First-principles data

Ni2Mn (P-3m1) was studied in DFT (PBEsol) (remark: not the ground state), where its density of states within about 0.2 eV of the Fermi level equals 1.425 states/eV per atom, its mean Fermi velocity equals 2.586 10⁵ m/s, its spin polarisation near the Fermi level equals 14.59 %, its largest spin moment on one atom equals 2.637 μB, its magnetocrystalline anisotropy (positive for an easy axis) equals 0.161 meV/atom and its magnetocrystalline anisotropy per volume (positive for an easy axis) equals 2.369 MJ/m³.
Within DFT (r2SCAN), HfCuGe (P63/mmc) is found to have a volume of 16 Å³ per atom.
Within hybrid DFT (HSE06), Pb2Mg6Se7S (Cm) is found to have a mean distance from the Mg site to its first shell of neighbours of 2.782 Å.
Within LDA+U, H4MnO2Cl2 (C2/m) (under uniaxial strain of +3% in the [001] direction, other dimensions fixed) (remark: not the ground state; doubtful) is found to have a hole mass (harmonic mean over directions) of 1.342 m_e.
BeZn3Cd6S2Te8 (P1) was studied in MACE-MPA-0 (machine-learned potential), where its energy of formation equals -0.5 eV per atom.
YGaO3 (Imma) was studied in DFT (PBEsol) (remark: doubtful), where its hole mass (harmonic mean over directions) equals 1.029 m_e.
CrCo3S6 (R-3) was studied in MACE-MPA-0 (machine-learned potential), where its energy of formation equals -0.5 eV per atom.
Within DFT (PBEsol), RbScTe2 (P63/mmc) is found to have a lattice constant a of 4.260 Å, a lattice constant c of 16.73 Å, a density of 4.872 g/cm³ and a mean distance to the nearest neighbour of 3.092 Å.
Within DFT (PBEsol), SrPb5Te6 (C2/m) is found to have a hole mass (harmonic mean over directions) of 0.193 m_e.
Within r²SCAN+rVV10, ordered Sr0.5Ca0.5TiO3 (I-42m) (lattice parameters set to SrCaHf2O6 values) (remark: doubtful) is found to have a hole mass (harmonic mean over directions) of 1.760 m_e.
BaCu2O2 (I41/amd) (+2% [001] uniaxial strain) was studied in hybrid DFT (HSE06), where its lattice constant a equals 5.700 Å, its lattice constant c equals 10.27 Å, its density equals 5.903 g/cm³, its mean distance to the nearest neighbour equals 2.012 Å, its shortest distance from Cu to its first shell of neighbours equals 1.846 Å and its longest distance from Cu to its first shell of neighbours equals 1.846 Å. In experiments on unstrained BaCu2O2 (I41/amd), a = 5.722, c = 10.064 Å (diffraction).
TaNbAs2 (Imm2) (+1.2% biaxial strain in the (001) plane) was studied in DFT (PBEsol), where its energy relative to the unstrained cell equals 4.888 meV/atom and its mean in-plane stress, positive in tension equals 4.000 GPa.
ZrCuAl (Imma) (lattice parameters set to TiCuAl values) was studied in DFT (r2SCAN) (remark: doubtful), where its net moment equals 0.3 μB per atom.
V7Cr6 (R-3m) was studied in MACE-MPA-0 (machine-learned potential), where its elastic constant C44 equals 57.81 GPa, its Poisson's ratio (Hill average) equals 0.345, its longitudinal speed of sound in a polycrystal equals 6.324 km/s, its transverse speed of sound in a polycrystal equals 3.075 km/s and its elastic Debye temperature equals 439.4 K.
YTaBi2O8 (Imm2) was studied in hybrid DFT (HSE06), where its calculated band gap equals 1.4 eV.
Mg2C (Fm-3m) (under biaxial strain of -0.75% in the (001) plane) was studied in DFT (PBEsol), where its hole mass (harmonic mean over directions) equals 0.669 m_e, its energy relative to the unstrained cell equals 1.393 meV/atom and its mean in-plane stress, positive in tension equals -2.228 GPa.
Within DFT (r2SCAN), Ag8Ni (I4/mmm) (under biaxial strain of +1.5% in the (001) plane) is found to have a strain normal to the (001) plane of -2.265 %.
Within HSE06+D3(BJ), ZnSeO4 (I41/a) is found to have a calculated band gap of 4.2 eV.
Mo3RuIrPt (Amm2) was studied in PET-OMat-S (machine-learned potential), where its lowest optical phonon at the zone centre (negative if imaginary) equals 77.61 cm⁻¹.
vacancy-ordered double perovskite Rb2PtCl6 (under biaxial strain of +1% in the (001) plane) was studied in DFT (r2SCAN), where its static permittivity equals 6.
Within MEAM (force field), 3C-SiC (under biaxial strain of +2% in the (111) plane) is found to have a volume of 11 Å³ per atom. Measurements on unstrained SiC (F-43m) find a volume of 10.35 Å³/atom (diffraction).
Within hybrid DFT (HSE06), Ru2P2SeS (P-1) (P-1 order with 64% unlike pairs) is found to have a density of 6.777 g/cm³, a mean distance to the nearest neighbour of 2.295 Å, a lattice constant a of 5.779 Å, a lattice constant b of 5.862 Å and a lattice constant c of 11.66 Å.
Within LAK, ZrNb2SiC4 (R3m) is found to have a density of states within about 0.2 eV of the Fermi level of 0.185 states/eV per atom.
MnFe3Ni8 (Fmmm) was studied in DFT (PBEsol), where its lattice constant a equals 4.943 Å, its lattice constant b equals 6.986 Å, its lattice constant c equals 14.94 Å, its density equals 8.908 g/cm³, its mean distance to the nearest neighbour equals 2.450 Å and its shortest distance from Mn to its first shell of neighbours equals 2.472 Å.